Simulation summary

[GGA-PBE] zinc blende GaP (F-43m): C33 = 125 GPa, C44 = 64.6 GPa, C66 = 64.6 GPa; vs experiment: C44 70.47 GPa (single crystal, 300 K)
[optB86b-vdW] Nb₂SnC MAX phase (P6₃/mmc): shear modulus (isotropic average) = 84.5 GPa, Young's modulus (isotropic average) = 217 GPa, Poisson's ratio (polycrystalline average) = 0.286, C11 = 263 GPa, C12 = 102 GPa, C13 = 133 GPa; vs experiment: Young's modulus 216 GPa (211 MAX phase)
[RPBE] c-Zr₃N₄: heat of formation = -1.29 eV atom⁻¹
[r2SCAN0] Tl₂Te₃ (Cc): heat of formation = -0.23 eV atom⁻¹; vs experiment: Tl2Te3 (C2/c): formation enthalpy -90.2 kJ/mol (at 298 K, by electromotive force measurements)
[rev-vdW-DF2] bixbyite In₂O₃ (Ia-3): heat of formation = -1.71 eV atom⁻¹; vs experiment: formation enthalpy -221.3 kcal/mol (298 K)
[PET-OMAD, Reuss's bound at 300 K, on a structure that the potential relaxed and DFT didn't] Mg₂Pb (Fm-3m): bulk elastic modulus = 32 GPa; vs experiment: bulk modulus 38.6 GPa
[revPBE+D3] CoCO3 (R-3c) (remark: D3 may have made this false; in its own antiferromagnetic order): net spin moment = 0.00 Bohr magnetons per atom
[vdW-DF2] AgIO₃ (Pca2₁): heat of formation = -0.42 eV atom⁻¹; vs experiment: formation enthalpy -171.1 kJ/mol (298 K)
[PBE+D3] cubic KZnF₃ (remark: of the electrons alone, at long wavelengths): refractive index (RI) = 1.54, linear birefringence = 0.000; vs experiment: refractive index 1.53 (at 589 nm)
[rVV10] LuCo₃B₂ (P6/mmm): cell volume per atom = 10.8 A^3/atom; vs experiment: volume 10.77 Å³/atom (diffraction)
[revTPSS] Tl (P63/mmc): cell volume per atom = 28.6 A^3/atom; vs experiment: volume 28.04 Å³/atom (5 K, diffraction)
[rev-vdW-DF2] C15 HfZn₂ (Fd-3m): a-axis length = 7.286 Å; vs experiment: a = 7.32 Å (experimental value quoted from Drašner and Blažina)
[revPBE] CeB₆ (Pm-3m) (remark: in its own antiferromagnetic order): net spin moment = 0.00 Bohr magnetons per atom
[r2SCANh] YAu₃ (Pmmn): cell volume per atom = 19.9 A^3/atom
[revPBE+D3] Er₂CdS₄ (Fd-3m): a-axis length = 11.063 Å; vs experiment: a = 11.135 Å (spinel)
[optB88-vdW] LuNi (Pnma): a-axis length = 6.853 Å, cell length b = 4.074 Å, unit cell dimension c = 5.305 Å
[an optimally tuned hybrid with spin-orbit coupling] Ba₃P₃O₁₀Cl (Pca2₁), based on the r2SCAN crystal structure: calculated Eg^dir = 8.86 eV
[MS2] BiMn₂O₅ (Pbam) (remark: in its own antiferromagnetic order): net spin moment = 0.00 Bohr magnetons per atom
[optB86b-vdW] MgAl₂O₄ spinel (Fd-3m): compressional wave velocity vp = 9.55 km s⁻¹, transverse sound speed cT = 5.31 km s⁻¹, Debye temperature θD = 815 K; vs experiment: longitudinal speed of sound 9.93 km/s (spinel), transverse speed of sound 5.66 km/s (spinel), Debye temperature 862 K (300 K, from elastic constants)
[r2SCAN+D3] Mo2S3 (P21/m): a-axis length = 6.090 Å, cell length b = 3.190 Å, unit cell dimension c = 8.627 Å, beta = 102.48 °
[TASK] monoclinic ZnAs₂, based on the r2SCAN crystal structure: calculated Eg^dir = 0.93 eV; vs experiment: band gap 1.05 eV (a direct gap, at an unstated temperature, from exciton absorption spectra)
[GGA-PBE] Cs₂ZnGe₃Se₈ (P2₁2₁2₁): a-axis length = 7.709 Å, cell length b = 13.785 Å, unit cell dimension c = 18.033 Å; vs experiment: a = 7.576, b = 12.619, c = 17.654 Å (293 K, diffraction, on the paper's own axes)
[TASK] spinel ZnCr₂Se₄, based on the r2SCAN crystal structure: calculated Eg = 0.64 eV; vs experiment: optical gap 1.28 eV (spinel, absorption edge)
[rev-vdW-DF2] PbTaSe₂ (P-6m2): heat of formation = -0.66 eV atom⁻¹